DFT results

When LiSbTi2S6 (space group R3) (+1.5% axial strain in the [0001] direction) is calculated with PBE, the volume is 20.4 Å³/atom.
We ran PBE on Mn3Ga (space group Pm) (+0.75% biaxial strain in the (001) plane) and found that its net moment is 0.00 μB/atom. Experimentally, unstrained Mn3Ga (D022, I4/mmm) has a saturation moment per atom of 0.26 μB.
We ran PBE on NbMoWTiO8 (space group Pm) and found that its computed band gap is 0.00 eV.
When PtTi3Si4 (space group Amm2) is calculated with r2SCAN, the density of states within about 0.2 eV of the Fermi level is 0.562 states/eV per atom.
When LuScSi2O7 (space group C2) is calculated with PBE (remark: without LO-TO splitting), the top optical phonon is 1061 cm-1.
We ran r2SCAN on nickel monoaluminide (space group R-3m) and found that its energy of formation is -0.40 eV/atom. Experimentally, NiAl (Pm-3m) has a formation enthalpy of -0.609 eV/atom (298 K).
When L12 Ni3Fe (space group Pm-3m) ((001) plane strained biaxially by +2%) is calculated with SevenNet-l3i5 (machine-learned potential), the volume is 11.2 Å³/atom. Measurements on unstrained Ni3Fe (Pm-3m) find a volume of 11.14 Å³/atom (diffraction).
We ran SevenNet-l3i5 (machine-learned potential) on LiAg2 (space group P2/m) (+1.5% axial strain in the [010] direction) and found that its volume is 16.8 Å³/atom.
When HfTi2Si3 (space group Cmmm) (under an applied pressure of 8 GPa) is calculated with PBEsol, the volume is 14.3 Å³/atom.
We ran LDA on MnCoB (space group Pnma) (remark: not the ground state; doubtful: it includes the strain energy of another functional's geometry) and found that its energy of formation is -0.35 eV/atom.
We ran PBE+D3(BJ) on RbLaAsCl (space group R3m) ((0001) plane strained biaxially by +1%) and found that its volume is 33.8 Å³/atom.
When NaGe2N3 (space group Cmc21) (-0.75% axial strain in the [010] direction) is calculated with MACE-MPA-0 (machine-learned potential), the energy relative to the unstrained cell is 0.378 meV/atom and the uniaxial stress, positive in tension is -1.294 GPa.
We ran PBEsol on SrSnN2 (space group P4/nmm) (remark: doubtful: it includes the strain energy of another functional's geometry) and found that its energy of formation is -0.36 eV/atom.
We ran PBE on LaLuS3 (space group P21/m) and found that its mean electron mass is 0.62 m_e.
When MgCdZnO3 (space group Cm) is calculated with LDA, the computed band gap is 0.61 eV.
We ran MACE-MPA-0 (machine-learned potential) on fluorite-type PtSn2 and found that its shear modulus (Hill average) is 23.66 GPa, its Young's modulus (Hill average) is 64.86 GPa, its elastic constant C11 is 132.1 GPa, its elastic constant C12 is 59.41 GPa and its elastic constant C44 is 17.63 GPa.